C2CeLiN4 in P21/m | hybrid DFT (HSE06) | theoretical least direct gap 3.76 eV
C12H11N3O4 in P21 | r2SCAN+rVV10 | theoretical least direct gap 1.93 eV
Au2BaS4Sn in I222 | hybrid DFT (HSE06) | theoretical least direct gap 1.85 eV | theoretical band gap with spin-orbit coupling 1.46 eV | theoretical least direct gap with spin-orbit coupling 1.81 eV
F6O2SbV in P-1 | hybrid DFT (HSE06) | theoretical least direct gap 4.81 eV | theoretical band gap with spin-orbit coupling 4.79 eV | theoretical least direct gap with spin-orbit coupling 4.81 eV
InPO3 in P-421c | hybrid DFT (HSE06) | theoretical least direct gap 2.98 eV | theoretical band gap with spin-orbit coupling 2.86 eV
MgMnNa2O4 in P2/m | r2SCAN+U | theoretical least direct gap 2.24 eV
defect chalcopyrite ZnGa2Se4 in I-4 | hybrid DFT (HSE06) | theoretical least direct gap 2.52 eV | theoretical band gap with spin-orbit coupling 2.37 eV | theoretical least direct gap with spin-orbit coupling 2.37 eV [experiment: band gap = 2.47 eV (powder, 295 K, diffuse reflectance), band gap = 2.2 eV (defect chalcopyrite, 298 K, approximate)]
Lu(IO3)3 in P21/c | hybrid DFT (HSE06) | theoretical least direct gap 5.19 eV | theoretical band gap with spin-orbit coupling 5.06 eV | theoretical least direct gap with spin-orbit coupling 5.07 eV
As4Ba3Ge2 in C2/c | hybrid DFT (HSE06) | theoretical least direct gap 1.18 eV | theoretical band gap with spin-orbit coupling 1.16 eV
B3Ba7BrO13Si in P63mc | hybrid DFT (HSE06) | theoretical least direct gap 6.02 eV | theoretical band gap with spin-orbit coupling 6.01 eV
Rb6BiSb in P-6m2 | r2SCAN+rVV10 | theoretical least direct gap 0.41 eV | theoretical band gap with spin-orbit coupling 0.07 eV
Cl8H2NpRb in P-1 | hybrid DFT (HSE06) | theoretical least direct gap 2.68 eV
F6IrKTl in P-31c | hybrid DFT (HSE06) | theoretical least direct gap 2.10 eV
CuFr2MnS4 in Fddd | hybrid DFT (HSE06) | theoretical least direct gap 1.00 eV | theoretical band gap with spin-orbit coupling 0.83 eV
BiCa3O14Ru4 in R-3m | hybrid DFT (HSE06) | theoretical least direct gap 0.77 eV
C2H6ClNO4S2 in P21/c | hybrid DFT (HSE06) | theoretical least direct gap 5.41 eV | theoretical band gap with spin-orbit coupling 5.41 eV
BrITl in I4/mmm | hybrid DFT (HSE06) | theoretical least direct gap 2.60 eV | theoretical band gap with spin-orbit coupling 2.17 eV | theoretical least direct gap with spin-orbit coupling 2.23 eV
LaIClF in R3m | hybrid DFT (HSE06) | theoretical least direct gap 4.16 eV | theoretical band gap with spin-orbit coupling 3.76 eV | theoretical least direct gap with spin-orbit coupling 3.80 eV
Tl3In(AsO4)2 in C2/m | hybrid DFT (HSE06) | theoretical least direct gap 3.76 eV | theoretical band gap with spin-orbit coupling 3.54 eV | theoretical least direct gap with spin-orbit coupling 3.61 eV
C2CuN7Sr6 in P21/c | hybrid DFT (HSE06) | theoretical least direct gap 2.32 eV | theoretical band gap with spin-orbit coupling 2.32 eV
La2MgZnS5 in Cmc21 | DFT (r2SCAN) | theoretical least direct gap 1.79 eV
LuNiRbS3 in P21/m | hybrid DFT (HSE06) | theoretical least direct gap 1.85 eV
C5H9FN2O3 in P212121 | r2SCAN+rVV10 | theoretical least direct gap 5.05 eV
AgAsIn2Se2 in I-4m2 | hybrid DFT (HSE06) | theoretical least direct gap 0.54 eV | theoretical band gap with spin-orbit coupling 0.45 eV | theoretical least direct gap with spin-orbit coupling 0.45 eV